Calculated properties

Calculations on monoclinic K5RbBr6 in Cm, no. 8 with r2SCAN+D4 yield a mean atomic volume of 37 Å³/atom.
Calculations on tetragonal Hf5Rh4Zn in P4/mmm, no. 123 with DFT-PBEsol yield a mean atomic volume of 17 Å³/atom.
With MACE-MPA-0 (machine-learned potential), we obtain for VCu7Ru in Imm2 a mean atomic volume of 13 Å³/atom.
With TM, we obtain for tetragonal La4Al2O in I4/mmm, no. 139 a mean atomic volume of 28 Å³/atom.
With DFT-PBEsol, we obtain for hexagonal SrAs in P-6m2, no. 187 a mean atomic volume of 30 Å³/atom.
Calculations on BeCd3Te4 in P-43m with PET-MAD-S 1.6 (machine-learned potential) yield a mean atomic volume of 31 Å³/atom.
Calculations on orthorhombic Sc5ZrRh6 in Cmmm, no. 65 with DFT-r2SCAN yield a mean atomic volume of 17 Å³/atom.
Calculations on Bi2AsS in R-3m with PET-OMat-S (machine-learned potential) yield a mean atomic volume of 27 Å³/atom.
With PET-OMat-S (machine-learned potential), we obtain for tetragonal Fe4Ir in I4/m, no. 87 a mean atomic volume of 12 Å³/atom.
Calculations on CaAu5Ge2 in Immm with DFT-r2SCAN yield a mean atomic volume of 20 Å³/atom.
With DFT-r2SCAN, we obtain for monoclinic Au5Zn2 in C2/c, no. 15 a mean atomic volume of 17 Å³/atom.
With DFT-PBEsol, we obtain for orthorhombic Si2CSn in Ama2, no. 40 a mean atomic volume of 17 Å³/atom.
Calculations on CoAg3Al3 in R3m with EAM (force field) yield a mean atomic volume of 16 Å³/atom.
Calculations on orthorhombic ZnVO3 in Cmcm, no. 63 with PET-OMat-S (machine-learned potential) yield a mean atomic volume of 15 Å³/atom.
With PET-MAD-S 1.6 (machine-learned potential), we obtain for orthorhombic Ti3CuZn2CdSi2 in Amm2, no. 38 a mean atomic volume of 15 Å³/atom.
With DFT-HSE06, we obtain for rhombohedral CsAcTe2 in R-3m, no. 166 a mean atomic volume of 46 Å³/atom.
With DFT-HSE06, we obtain for orthorhombic Ti2V2Cu in Fmmm, no. 69 a mean atomic volume of 14 Å³/atom.
With HISS+SOC, we obtain for Al5In2GaSb4As4 in P1 a mean atomic volume of 28 Å³/atom.
Calculations on hexagonal Mg2RhSi in P6_3/mmc, no. 194 with DFT-r2SCAN yield a mean atomic volume of 17 Å³/atom.
Calculations on rhombohedral Pb4CdSTe4 in R-3m, no. 166 with PET-OMAD-S (machine-learned potential) yield a mean atomic volume of 30 Å³/atom.
Calculations on tetragonal Ba2Ag2CoO2Se2 in I4/mmm, no. 139 with DFT-PBEsol yield a mean atomic volume of 19 Å³/atom. In experiments on it, the volume is 19.85 Å³/atom (298 K, diffraction).
With DFT-PBEsol, we obtain for hexagonal Ti6CoS2 in P-62m, no. 189 a mean atomic volume of 14 Å³/atom.
With r2SCAN+D3(BJ)-ATM, we obtain for hexagonal Ti4GaC2Se in P-6m2, no. 187 a mean atomic volume of 13 Å³/atom.
Calculations on tetragonal silver thioarsenate in I-42m, no. 121 with DFT-PBEsol yield a mean atomic volume of 22 Å³/atom. Experiment gives Ag3AsS4 (Pmn21) a volume of 22.33 Å³/atom (diffraction).
With PET-OMAD-S (machine-learned potential), we obtain for orthorhombic Sc5AlN6 in Cmmm, no. 65 a mean atomic volume of 11 Å³/atom.
With DFT-PBEsol, we obtain for pyrite-type palladium diselenide a mean atomic volume of 19 Å³/atom. Experiment gives PdSe2 (Pbca) a volume of 21.20 Å³/atom (diffraction).
Calculations on monoclinic ordered MgNi5As1.5P0.5 in C2, no. 5 with PET-OMat-S (machine-learned potential) yield a mean atomic volume of 13 Å³/atom.
With DFT-HSE06, we obtain for tetragonal TiIrNi2Ge2 in P4mm, no. 99 a mean atomic volume of 13 Å³/atom.
Calculations on tetragonal Nb8Ni in I4/mmm, no. 139 with DFT-PBEsol yield a mean atomic volume of 17 Å³/atom.
With DFT-r2SCAN, we obtain for Cd2HgS2Se in Imm2 a mean atomic volume of 27 Å³/atom.
With SevenNet-0 (machine-learned potential), we obtain for trigonal RbLiRuF6 in P312, no. 149 a mean atomic volume of 17 Å³/atom.
With DFT-r2SCAN, we obtain for monoclinic NaCd2InS4 in Cm, no. 8 a mean atomic volume of 26 Å³/atom.